Simulation summary

| Formula | Space group | Case | Method | Result | observed |
|---|---|---|---|---|---|
| ordered Ge₀.₅Si₂.₅N₄ | F4̄3m | - | DFT (PBEsol) | calculated Eg (direct) 3.468 eV | - |
| SiF₄ | Fdd2 | - | PBE0 | calculated Eg (direct) 10.89 eV | - |
| ordered Cd₀.₈Zn₀.₂Se | I4̄ | under biaxial strain of -3.6% in the (001) plane, other dimensions fixed | hybrid DFT (HSE06) | calculated Eg (direct) 1.776 eV; orientationally averaged effective hole mass (harmonic average) 0.276 mₑ; E_strained − E_unstrained 29.28 meV/atom; average in-plane normal stress (+ tensile, − compressive) -4.789 GPa | - |
| lead vanadium oxide PbV₂O₆ | P3̄1m | - | r2SCAN0 | calculated Eg (direct) 2.745 eV | PbV2O6 (Pnma): band gap = 2.6 eV |
| C7H4NiO2S7 | C2/c | - | rVV10 | calculated Eg (direct) 0.600 eV | - |
| CO₂ | P4₂/mnm | at p = 1 GPa | DSH | calculated Eg (direct) 12.48 eV | - |
| Pb₃F₄Br₂ | P3̄m1 | - | hybrid DFT (HSE06) | calculated Eg (direct) 4.554 eV; arithmetic mean of the Voigt and Reuss shear moduli 6.71 GPa; VRH Young's modulus 17.24 GPa; stiffness matrix element C11 45.62 GPa; stiffness matrix element C12 15.20 GPa; stiffness matrix element C13 5.74 GPa | - |
| Tl3NbP2Cl2 | Fmm2 | - | hybrid DFT (HSE06) | calculated Eg (direct) 1.724 eV | - |
| ordered Hf₀.₈Ti₀.₂S₀.₂Se₁.₈ | P3m1 | - | sX-LDA | calculated Eg (direct) 0.792 eV | - |
| barium tungsten oxide Ba₂WO₅ | Pnma | - | HSE12s | calculated Eg (direct) 4.510 eV | band gap = 3.9 eV (powder, UV-vis diffuse reflectance) |
| ordered In₀.₈₇₅Ga₀.₁₂₅P₀.₆₂₅Sb₀.₃₇₅ | R3m | - | HISS | calculated Eg (direct) 0.217 eV | - |
| cesium vanadium chloride CsVCl₆ | R3̄m | - | hybrid DFT (HSE06) | calculated Eg (direct) 2.026 eV | - |
| InAlPAs | P3m1 | - | AM05 | calculated Eg (direct) 0.864 eV | - |
| Mg2PbZnTe4 | Pm | on the lattice of Mg2HgZnTe4 | MN12-SX | calculated Eg (direct) 1.882 eV | - |
| Pb₇S₅Se₂ | C2/m | - | DFT (PBEsol) | calculated Eg (direct) 0.188 eV | - |
| IrSbSe | P2₁/c | - | HSEsol | calculated Eg (direct) 1.386 eV | - |
| lanthanum copper bismuth sulfide LaCu₂BiS₄ | P2/m | - | DFT (r2SCAN) | calculated Eg (direct) 0.563 eV | - |
| Sb₂OS₂ | C2/m | - | DD-PBE0 | calculated Eg (direct) 1.792 eV | - |
| GeAsSe | Pnna | +4.5% uniaxial strain along [100] | HSE06+D3(BJ) | calculated Eg (direct) 2.250 eV | - |
| Ba3Sc2Cu2O5S2 | I4/mmm | +1% biaxial strain in the (110) plane, other dimensions held | DFT (r2SCAN) | calculated Eg (direct) 2.024 eV | unstrained Ba3Sc2Cu2O5S2 (I4/mmm): band gap = 3.24 eV (powder, diffuse reflectance) |
| rubidium copper tungsten oxide RbCuWO₄ | I4̄ | - | DFT-LDA | calculated Eg (direct) 2.209 eV | - |
| ordered ZnGe₀.₅Si₀.₅N₂ | I4̄2m | - | DFT-LDA | calculated Eg (direct) 1.921 eV | - |
| C₂H₁₂Ga₂N₂ | P2₁/c | - | rVV10 | calculated Eg (direct) 4.586 eV | - |
| lutetium hafnium oxide Lu₂Hf₂O₇ | C2/m | - | MGGAC | calculated Eg (direct) 5.096 eV | - |